crystal, space group, case, theory, remark, result, experiment
Bi2S2Se, R-3m, -, DFT (LDA), -, conduction-band effective mass 0.17 mₑ, -
trigonal BeZn2Te3, "P3m1, #156", -, DFT-HSE06, -, cell volume per atom 26.8 Å³/atom, -
α-tellurium(IV) oxide, "P41212, #92", -1% biaxial strain in the (110) plane, DFT-HSE06, -, computed Eg 4.10 eV, "unstrained TeO2 (P41212): band gap 3.58 eV (powder, 295 K, diffuse reflectance)"
Cs4PI, R-3m, -, DFT-HSE06, -, computed Eg 0.46 eV, -
rhombohedral InAl6P7, "R3m, #160", -, DFT-r2SCAN, -, εs 9.9, -
L12 Pt3Ni, "Pm-3m, #221", -, SCAN, -, computed Eg 0.00 eV, -
TiIrRhSn, I-4m2, -, DFT-HSE06, -, cell volume per atom 15.4 Å³/atom, -
tetragonal VRu2Zn, "P4/mmm, #123", at 16 GPa, vdW-DF3-opt2, -, density of states within about 0.2 eV of the Fermi energy 0.632 states/eV per atom; ⟨vF⟩ 3.696 10⁵ m/s, -
cubic ZrVCr4, "F-43m, #216", -, HSE03, -, B0 230 GPa, -
monoclinic InCdBiBr4Cl2, "C2, #5", -, PET-OMAD-S (machine-learned potential), -, heat of formation -0.91 eV/atom, -
orthorhombic ordered MoTa0.5Nb0.5C2, "Pmmm, #47", -, DFT-PBEsol, without LO-TO splitting, ω_max(Γ) 697 cm^-1, -
monoclinic ordered CsK0.5Rb0.5PtC2, "Cm, #8", -, DFT-HSE06, -, heat of formation -0.13 eV/atom, -